- CdMgSTe (R3m), biaxial ε_∥ = -1%, (112̄0) plane: PBE unit-cell parameter a 4.326 Å, cell length c 21.35 Å, density 4.228 g/cc, average nearest-neighbor distance 2.614 Å, shortest Te–neighbor distance in the first coordination shell 2.777 Å, d_max from Te to its first coordination shell 2.807 Å
- Bi₅Sb₃S₁₂ (Pm): PET-OMAD-S (machine-learned potential) mean atomic volume 23.9 A^3/atom
- 1T-hafnium diselenide (P3̄m1), biaxial ε_∥ = +1%, (0001) plane: LDA mean atomic volume 23.8 A^3/atom
- BaSrTi2O6 (Imm2): HSE06 calculated E_g^dir 3.417 eV; vs measured: BaSrTi2O6 (alloy, Pm-3m): smallest direct gap 3.96 eV (film, optical transmittance)
- Ge2C (P-3m1): LDA average DOS within approximately ±0.2 eV of the Fermi level 0.261 states/eV per atom
- Li3SbNi2O6 (C2/c): MACE-MPA-0 (machine-learned potential) transverse acoustic velocity v_T in polycrystalline form 3.386 km/s, Debye temperature Θ_D from the average sound velocity 521.1 K
- vanadium dioxide(B) (C2/m), shear strain of +4.5% between the [010] and [100] directions: PBE average DOS within approximately ±0.4 eV of the Fermi level 0.418 states/eV per atom, spin polarization ratio near the Fermi energy 92.57 %, maximum spin magnetic moment on a single atom 1.173 μ_B, strain energy per atom 4.018 meV atom⁻¹, shear stress component 2.510 GPa
- V4Pd2AlBi (Cm): PBEsol E_form -0.04 eV per atom